DFT results

## TeO3 (R-3c), Au substituting for Te, 25% Au
hybrid DFT (HSE06) results
calculated maximum bandgap in the neighbourhood of the Fermi energy: 1.852 eV
calculated E_LUMO − E_HOMO: 0.000 eV
total spin moment per cell: 1 μB
largest atomic spin magnetic moment: 0.121 μB
expt.: undoped TeO3 (VF3-type rhombohedral (phase I, beta-TeO3), R-3c): band gap 3.25 eV (powder)

## AgPt3 (P-6m2), point defect Au_{Ag}, on 1 of 9 sublattice sites
v2-sregTM results
N(E) within ~0.4 eV of EF: 1.097 states/eV per atom

## ordered HgSe0.5Te0.5 (I-42d), point defect S_{Te}, on 1 of 8 sublattice sites
DFT (r2SCAN) results
ΔE_sub: 0.11 eV

## PoSe (P4/mmm)
PET-MAD-S 1.6 (machine-learned potential) results
remark: doubtful: the cell and its end members may not have kept one structure
ΔE_mix vs. Pm-3m Po and Pm-3m Se: -12.17 meV/atom

## La2Pd4AgSb3 (C222)
HISS results
N(E) within ~0.4 eV of EF: 0.270 states/eV per atom

## CdYb (Pm-3m), point defect Pb_{Cd}, on 1 of 16 sublattice sites
DFT (r2SCAN) results
remark: doubtful
N(E) within ~0.4 eV of EF: 5.508 states/eV per atom

## AgMnO2 (C2/m), (010) surface, 8.6 Å film
DFT-PBEsol results
remark: not the ground state
N(E) within ~0.2 eV of EF: 0.276 states/eV per atom
degree of spin polarisation around EF: 86.95 %
largest atomic spin magnetic moment: 3.407 μB

## In2Ti6N(111) (Fm-3m), 9.5 Å thin film
hybrid DFT (HSE06) results
remark: doubtful: it includes the strain energy of another functional's geometry
specific surface energy: 1.75 J m-2

## RhNiF6 (R-3)
HISS results
calculated E_LUMO − E_HOMO: 3.092 eV
largest atomic spin magnetic moment: 1.809 μB

## Ga5VTi4(101) (P4/mmm), 8.1 Å thin film
r2SCAN+D3(BJ)-ATM results
remark: doubtful
net spin moment: 0.27 μ_B/atom

## W4Ge3Si5 (Amm2), Bi substituting for Si (next to 3 Ge, 2 Si and 5 W), 1 in 15
rev-vdW-DF2 results
N(E) within ~0.4 eV of EF: 0.203 states/eV per atom

## In3Mg4(110) (Immm), 7.8 Å thin film
DFT (r2SCAN) results
remark: doubtful
N(E) within ~0.2 eV of EF: 0.343 states/eV per atom

## GaInSeTe (P6_3mc), sheet, layer number N = 1
HISS+SOC results
remark: doubtful
electron affinity: 3.79 eV

## CsRbAg6S4 (C2/m)
HISS+SOC results
effective mass of electrons: 0.48 m₀

## Al3Rh2Hf3 (P-62m), point defect Hf_{Rh}[0], calculated in a cell of 24 atoms
DFT (r2SCAN) results
N(E) within ~0.4 eV of EF: 0.526 states/eV per atom

## SnZr3N (Cmcm)
DFT-PBEsol results
N(E) within ~0.2 eV of EF: 0.455 states/eV per atom
arithmetic mean of the Voigt and Reuss shear moduli: 69.68 GPa
polycrystalline Young's modulus (Hill): 180.4 GPa
polycrystalline Poisson's ratio ν (Hill average): 0.295
polycrystalline P-wave velocity: 5.634 km s⁻¹
transverse elastic wave velocity in the polycrystal: 3.040 km s⁻¹

## Al4Si(101) (I4/m), 13.5 Å thin film
TM results
remark: doubtful: it includes the strain energy of another functional's geometry
specific surface energy: 1.33 J m-2

## ZnNi2Mn (Fm-3m), point defect Va_{Zn}[0], 32-atom supercell, referenced to the pure elements
DFT-PBEsol results
defect formation enthalpy ΔHf: 2.23 eV

## ordered NbW0.5Mo1.5(010) (Cmmm), 20.2 Å thin film
DFT (r2SCAN) results
average distance from each atom to its closest neighbor: 2.724 angstrom
distance between the top and bottom atomic planes of the slab: 18.11 angstrom
smallest interatomic separation: 2.628 angstrom

## AgAuCaSr, (110) film, thickness ~8 Å, Hg replacing the outermost Ag atoms
DFT-PBEsol results
average distance from each atom to its closest neighbor: 3.114 angstrom
thickness d from the bottommost to the topmost atom: 5.597 angstrom
nearest-neighbor distance between a substituted site and the rest of the film: 3.170 angstrom

## Pd3Zr2Te10 (P-1), point defect Va_{Pd}[0] (site 1 of 2), 30-atom supercell, referenced to the pure elements
rVV10 results
defect formation enthalpy ΔHf: 1.46 eV

## Ge5Si2 (Imma), point defect Va_{Ge}[0] (site 1 of 3), calculated in a cell of 28 atoms
GFN1-xTB (tight binding) results
remark: doubtful
calculated E_LUMO − E_HOMO: 0.000 eV

## AuAgCs10O4Te2 (I4/mmm)
rMS-RPBEl results
remark: doubtful
effective mass of electrons: 0.63 m₀

## Pt3V2 (I4/mmm)
hybrid DFT (HSE06) results
N(E) within ~0.4 eV of EF: 0.526 states/eV per atom